Simulation summary

According to r2SCAN+rVV10, a neutral V_O center in O1-NiO2 (P-3m1, #164) (27-atom cell) has a theoretical widest gap near the Fermi level of 0.713 eV and a theoretical gap between filled and empty levels of 0.713 eV. According to revPBE, CrFeCoSi(110) (F-43m, #216) (8.0 Å film) (remark: doubtful) has a net moment of 1.1 μB per atom. According to GGA-PBE, the (0001) surface of SnO2 (P3221) (8.5 Å film) has a surface energy of 0.4 J/m². At the r²SCAN level, tetragonal WSi2(110) (13.6 Å film) shows a work function of 4.2 eV. In the lab, WSi2 (I4/mmm) shows a work function of 4.7 eV (approximate mid-value of reported values). According to GGA-PBEsol, an Ag_Li center in NaLiHg (P-6m2, #187) (1 in 12) (remark: doubtful: it includes the strain energy of another functional's geometry) has a substitution energy of 0.2 eV. At the GGA-PBE level, a neutral Sn_Ge center (site 2 of 4) in ordered Sn0.25Si0.25Ge0.5 (P1, #1) (32-atom cell, from the pure elements) shows a defect formation energy of 0.3 eV. According to GGA-PBEsol, a Pt_Au center in AuCu3 (P-6m2, #187) (25% Pt) (remark: doubtful) has a density of states within about 0.4 eV of the Fermi level of 0.330 states/eV per atom. According to PET-OMAD-S (machine-learned potential), ZnCd7S4Se3Te (Pm, #6) has a shear modulus (Hill average) of 16.43 GPa, a Young's modulus (Hill average) of 44.82 GPa, a highest zone-centre vibration of the computed cell of 297.4 cm⁻¹ and an energy of mixing from Cd8S4Se3Te and Zn8S4Se3Te in the Pm structure of -3.027 meV/atom. At the DFT-LDA level, TiMoS2Se2 (P3m1) shows a density of states within about 0.4 eV of the Fermi level of 0.285 states/eV per atom. At the GGA-PBEsol level, Zn2GeO4(110) (I-42d, #122) (10.1 Å film) shows a surface energy of 1.0 J/m². At the r²SCAN level, Fe3Co2Pt (Cmmm, #65) shows a density of states within about 0.4 eV of the Fermi level of 0.833 states/eV per atom, a spin polarisation near the Fermi level of -68.45 % and a largest spin moment on one atom of 2.945 μB. At the GGA-PBEsol level, B2NP(11-20) (R3m, #160) (8.7 Å film) shows an electron affinity of 4.7 eV. According to HSE, a neutral V_H center in SrH2 (Fm-3m, #225) (24-atom cell) has a theoretical widest gap near the Fermi level of 2.240 eV and a theoretical gap between filled and empty levels of 0.000 eV. According to DFT-LDA, a two-dimensional crystal of Sb2SSeTe (R3m, #160) (3 layers) (remark: doubtful) has a work function of 4.4 eV. At the GGA-PBE level, substitutional vanadium on the antimony site in TaSbO5 (Amm2, #38) (1 in 4) shows a theoretical widest gap near the Fermi level of 1.100 eV and a theoretical gap between filled and empty levels of 1.100 eV. According to GGA-PBEsol, ZrTa2C3 (P-3m1) has a lattice constant a of 3.189 Å, a lattice constant c of 7.821 Å, a density of 11.79 g/cm³, a mean distance to the nearest neighbour of 2.241 Å and a shortest distance between two atoms of 2.225 Å. At the WC level, LiFeP(100) (P4/nmm, #129) (9.2 Å film) (remark: doubtful) shows a work function of 4.3 eV. According to GGA-PBEsol, LiNbO3-type LiTaO3 has a theoretical band gap of 3.8 eV. Experiment gives it a band gap of 4.8 eV (powder, UV-vis diffuse reflectance). At the GGA-PBEsol level, the (110) surface of Cd2ZnTe3 (Cmc21) (8.8 Å film) shows a surface energy of 0.2 J/m². At the PBE+D3 level, a B_Sn center in ordered Sn0.5Si0.5 (F-43m, #216) (1 in 16) (remark: doubtful: it includes the strain energy of another functional's geometry) shows a substitution energy of 0.7 eV. According to GGA-PBE, InTe(101) (I4/mcm, #140) (5.4 Å film) has a theoretical band gap of 0.6 eV. Measurements on bulk InTe (I4/mcm) find a band gap of 0.22 eV (polycrystal, optical absorption). According to BLYP, TiVMo2O8 (P-1, #2) has a density of states within about 0.4 eV of the Fermi level of 0.603 states/eV per atom, a spin polarisation near the Fermi level of 6.14 % and a largest spin moment on one atom of 0.876 μB. According to GGA-PBEsol, MnBiSe2I (C2/m, #12) has an energy of formation of -0.4 eV per atom. At the RPBE level, the (110) surface of Mg2Si (Fm-3m) (11.2 Å film) shows a theoretical band gap of 0.4 eV. Measurements on bulk Mg2Si (antifluorite, Fm-3m) find a band gap of 0.77 eV (0 K, indirect). According to PET-OMat-S (machine-learned potential), Sb substituting for Sn in rock-salt SnP (Fm-3m) (1 in 16) has a substitution energy of 0.3 eV. At the RPBE level, IrRh5 (C2/m) shows a density of states within about 0.2 eV of the Fermi level of 1.320 states/eV per atom. According to GGA-PBEsol, a neutral V_S center (3-fold site) in Cs4Au6S5 (P31m, #157) (30-atom cell, from the pure elements) has a defect formation energy of 1.6 eV. According to GGA-PBEsol, ScTaPt2(010) (Amm2, #38) (4.4 Å film) has a mean distance to the nearest neighbour of 2.603 Å, a distance between the film's outermost nuclei of 3.013 Å and a shortest distance between two atoms of 2.486 Å. According to vdW-DF-cx, SnSi2(110) (I4/mmm, #139) (9.4 Å film) (remark: doubtful: the k-mesh, or the interpolation on it, may be too coarse) has a density of states within about 0.2 eV of the Fermi level of 0.476 states/eV per atom. According to SevenNet-l3i5 (machine-learned potential), LuScSi2O7 (C2) has an energy of formation of -3.2 eV per atom. According to HSE06@PBE, Ga substituting for In in InF3 (R-3c) (1 in 8) has a theoretical widest gap near the Fermi level of 6.350 eV and a theoretical gap between filled and empty levels of 6.350 eV. As measured, undoped InF3 (R-3c) has a band gap of 8.2 eV. According to GGA-PBEsol, TiO2(10-11) (P3121, #152) (7.8 Å film) has an ionization potential of 7.9 eV. As measured, TiO2 (anatase, I41/amd) has an ionisation energy of 7.3 eV (valence band maximum relative to vacuum).